Simulation summary

crystal & space group & functional & cell volume per atom [Å3/atom] & measured \\
\hline
K3AgS4C4N4 & P2_1/c, #14 & r2SCAN & 21.9 & volume = 21.78 Å³/atom (293 K, diffraction) \\
GeIrO4 & Cmmm, #65 & r2SCAN & 10.1 & - \\
CuIn2AsTe2 & I-4m2 & r2SCAN & 29.7 & - \\
L10 PtCo & - & r2SCAN & 13.3 & volume = 13.34 Å³/atom (diffraction) \\
Nb2LuB4 & Immm, #71 & r2SCAN & 11.2 & - \\
Be13Pa & Fm-3c, #226 & r2SCAN & 9.5 & - \\
Tm3Pt & Pnma & r2SCAN & 26.0 & - \\
CaMoN3 & C2/m & r2SCAN & 13.9 & - \\
FeTiAs & P-62m, #189 & r2SCAN & 13.9 & - \\
Ce2CaN3 & P6_3/mmc, #194 & r2SCAN & 16.1 & - \\
GaHgSbTe & Pmn2_1, #31 & r²SCAN+rVV10 & 31.2 & - \\
AlZn2NaS4 & I-42m, #121 & r²SCAN+rVV10 & 20.8 & - \\
GaInAg2O4 & P-3m1, #164 & r2SCAN & 13.3 & - \\
Al2ZnV & P4/mmm, #123 & r2SCAN & 14.4 & - \\
BiIn2Te3 & Immm & r²SCAN+rVV10 & 31.4 & - \\
Sr4Ir6O19 & I23 & r2SCAN & 13.8 & - \\
Ca2N (dicalcium nitride) & R-3m, #166 & rev-vdW-DF2 & 23.3 & volume = 24.02 Å³/atom (298 K, diffraction) \\
SnPdZr & F-43m, #216 & r2SCAN & 21.4 & volume = 21.05 Å³/atom (diffraction) \\
Ti4GaN2 & Cmcm & r2SCAN & 12.3 & - \\
Sc2N & R-3m, #166 & r2SCAN & 15.9 & - \\
Bi3Ba4LiO11 & Amm2, #38 & r²SCAN+rVV10 & 16.7 & - \\
TcRu3 & P63/mmc & r2SCAN & 13.6 & - \\
InY3N & Pm-3m, #221 & r2SCAN & 22.2 & - \\
SnIn6Mg2 & P-1, #2 & r2SCAN & 25.2 & - \\